Relaxed structures from a DFT study of Re on Ga's site in GaAs (F-43m)

They can include metastable forms and reference structures, such as a clean host or a free molecule. Learned potentials proposed many of the starting structures, and made any amorphous part.

A periodic cell (As27Ga26Re, charge +1, net moment 1 μB), relaxed in DD-RSH-CAM with forces of up to 0.17 eV/Å left:
54
Lattice="-8.502 0 8.502 0 8.502 8.502 -8.502 8.502 0" pbc="T T T"
Ga -2.829 2.834 0.031
Ga -5.638 5.652 0.023
Ga -2.849 0.053 2.849
Ga -5.674 2.845 2.836
Ga -0.037 2.847 2.842
Ga -2.843 5.666 2.845
Ga -5.66 8.496 2.842
Ga -8.477 5.658 2.854
As -4.248 4.243 4.253
As -7.082 7.093 4.258
As -9.905 9.917 4.27
Ga -0.029 5.659 5.647
Ga -5.654 0.052 5.654
Ga -8.469 2.844 5.662
Ga -2.826 2.842 5.667
Ga -11.332 5.68 5.676
Ga -5.66 5.665 5.656
Ga -8.495 8.497 5.684
Ga -2.837 8.495 5.664
Ga -5.676 11.337 5.68
As -7.079 4.266 7.08
As -9.913 7.083 7.091
As -4.263 7.091 7.08
As -12.734 9.922 7.093
As -7.086 9.925 7.091
As -9.915 12.754 7.09
Ga -5.67 2.837 8.47
Ga -8.501 5.666 8.502
Ga -2.861 5.656 8.475
Ga -11.324 8.498 8.506
Ga -5.679 8.498 8.5
Ga -8.5 11.338 8.503
Re -8.494 16.949 8.507
As -9.924 4.268 9.924
As -12.742 7.091 9.924
As -7.089 7.083 9.913
As -15.647 9.88 9.864
As -9.915 9.925 9.915
As -4.271 9.924 9.914
As -12.768 12.741 9.921
As -7.086 12.757 9.916
As -9.921 15.61 9.898
Ga -5.672 5.678 11.327
Ga -8.506 8.498 11.32
Ga -11.329 11.337 11.323
As -9.921 7.093 12.744
As -7.096 9.919 12.735
As -15.577 12.747 12.746
As -12.75 9.95 12.756
As -9.932 12.746 12.762
As -12.754 15.593 12.753
As -12.733 12.738 15.581
As -15.587 15.605 15.608
As -9.853 9.871 15.651
